Calculated properties

| crystal | symmetry | case | functional | remark | work function Φ [eV] | experiment |
|---|---|---|---|---|---|---|
| MgHg2 | - | (001) film, about 14 Å thick (on the ordered crystal's own axes), with Ag for the outermost Hg | r²SCAN | - | 4.07 | - |
| hcp cobalt(0001) | P63/mmc | d_slab = 15.9 Å | GGA-PBE | - | 4.99 | work function = 5.2 eV (single crystal, (0001) face, angle-resolved photoemission) |
| rock-salt tantalum monocarbide(001) | Fm-3m | d_slab = 17.9 Å | GGA-PBE | - | 3.58 | work function = 4.3 eV ((001) face, experiment quoted from Aizawa) |
| ZrSnTe(100) | P4/nmm | d_slab = 10.3 Å | GGA-PBEsol | - | 4.34 | - |
| CoCuSn2(11-20) | P-3m1 | d_slab = 4.0 Å | GGA-PBEsol | - | 4.52 | - |
| WC-type molybdenum mononitride(11-20) | P-6m2 | d_slab = 4.3 Å | LDA | - | 4.24 | MoN (phase not stated): work function = 5.33 eV (capacitor top electrode material) |
| GeSiC2(11-20) | R3m | d_slab = 6.3 Å | GGA-PBEsol | - | 4.76 | - |
| SrAl4 | - | (100) slab, ~9 Å thick, outermost Sr replaced by Ba | GGA-PBEsol | - | 3.50 | - |
| MnFeTe2 | P-3m1 | (10-10) surface, 10.6 Å film | LDA | - | 4.84 | - |
| tungsten disilicide | - | (101) slab, ~9 Å thick, outermost Si replaced by Ge | GGA-PBEsol | - | 4.90 | - |
| modified-fluorite ruthenium(IV) oxide(001) | - | d_slab = 9.6 Å | RPBE | - | 4.77 | RuO2 (P42/mnm): work function = 4.95 eV (uniformly oxidised above 600 C) |
| Pd3CuSn4 | P-3m1 | (10-10) surface, 10.7 Å film | r2SCAN+D3(BJ)-ATM | - | 4.36 | - |
| W2MoSi6(001) | C222 | d_slab = 19.9 Å | LDA | - | 4.38 | - |
| Co2Ni2Cu | Immm | (001) surface, 12.4 Å film | GGA-PBEsol | - | 4.57 | - |
| orthorhombic platinum silicide(100) | Pnma | d_slab = 11.3 Å | optB88-vdW | - | 5.19 | PtSi (Pnma): work function = 5.4 eV (300 K) |
| CoB | Pnma | (010) surface, 4.6 Å film | GGA-PBEsol | - | 5.45 | - |
| VWSi4(110) | C2/m | d_slab = 11.7 Å | LDA | - | 5.13 | - |
| epsilon-Ag3Sn(100) | Pmmn | d_slab = 9.8 Å | GGA-PBE | - | 4.37 | - |
| δ-hafnium mononitride(001) | - | d_slab = 20.4 Å | GGA-PBEsol | - | 2.36 | HfN (Fm-3m): work function = 3.7 eV |
| Ta2AsP(010) | Imm2 | d_slab = 10.2 Å | GGA-PBE | - | 4.42 | - |
| PdNiGaAs(100) | Pmn21 | d_slab = 5.2 Å | r2SCAN+rVV10 | - | 4.65 | - |
| Ru5Rh(100) | C2/m | d_slab = 19.6 Å | GGA-PBE | - | 5.14 | - |
| Hf3CN2(110) | I4/mmm | d_slab = 11.4 Å | rev-vdW-DF2 | - | 2.92 | - |
| C4As3PTe2 | - | ultrathin sheet | GGA-PBE | doubtful | 4.56 | - |